Calculated properties

| crystal | space group | system | functional | result | experiment |
|---|---|---|---|---|---|
| Ge2SSe | R-3m | - | DFT-r2SCAN | a-axis length 3.893 Å; c-axis lattice parameter 19.04 Å; D_calc 5.108 g/cm3; average distance from each atom to its closest neighbor 2.733 Å | - |
| CuNi₂O₄ | No. 227 | - | DFT-PBEsol | a-axis length 8.081 Å; D_calc 6.165 g/cm3; average distance from each atom to its closest neighbor 1.921 Å; minimum first-shell distance around O 1.919 Å; maximum first-shell bond length around oxygen 1.936 Å | - |
| CdHgBr₄ | No. 115 | -0.75% biaxial strain in the (001) plane | PBE+D3(BJ) | a-axis length 4.143 Å; c-axis lattice parameter 11.54 Å; D_calc 5.305 g/cm3; average distance from each atom to its closest neighbor 2.647 Å; minimum first-shell distance around Cd 2.630 Å; maximum first-shell bond length around cadmium 2.630 Å | - |
| HfTa₃C₂N₂ | No. 156 | - | DFT-PBE | a-axis length 3.085 Å; c-axis lattice parameter 11.36 Å; D_calc 13.71 g/cm3; average distance from each atom to its closest neighbor 2.266 Å; minimum first-shell distance around C 2.230 Å; maximum first-shell bond length around carbon 2.308 Å | - |
| osbornite (TiN) | - | +0.75% uniaxial strain along [111] | DFT-PBEsol | a-axis length 4.209 Å; D_calc 5.511 g/cm3; average distance from each atom to its closest neighbor 2.105 Å; minimum first-shell distance around Ti 2.105 Å; maximum first-shell bond length around titanium 2.105 Å; mean transverse strain ε_trans -0.192 % | unstrained TiN (Fm-3m): density 5.43 g/cm³ (theoretical density); unstrained TiN (fcc rocksalt, Fm-3m): a = 4.242 Å (ceramic, X-ray diffraction) |
| InGa2N3 | Cm | -1.5% biaxial strain in the (001) plane | DFT-PBEsol | a-axis length 16.94 Å; b 3.241 Å; c-axis lattice parameter 5.426 Å; D_calc 6.609 g/cm3; average distance from each atom to its closest neighbor 1.960 Å; minimum first-shell distance around N 1.892 Å | - |
| Sn₆C₅Ge | No. 156 | at 4.5 GPa | DFT-PBEsol | a-axis length 3.559 Å; c-axis lattice parameter 18.43 Å; D_calc 6.941 g/cm3; average distance from each atom to its closest neighbor 2.196 Å; average distance from the Sn site to its first coordination shell 2.169 Å | - |
| LaBO3 | Pnma | at 3 GPa | DFT-PBEsol | a-axis length 5.706 Å; b 5.056 Å; c-axis lattice parameter 8.179 Å; D_calc 5.566 g/cm3; average distance from each atom to its closest neighbor 1.581 Å; minimum first-shell distance around B 1.371 Å | LaBO3 (Pnma): a = 5.88, b = 5.13, c = 8.3 Å (diffraction, on the paper's own axes); LaBO3 (high-temperature monoclinic, P21/m) at ambient pressure: density 5.12 g/cm³ (X-ray density) |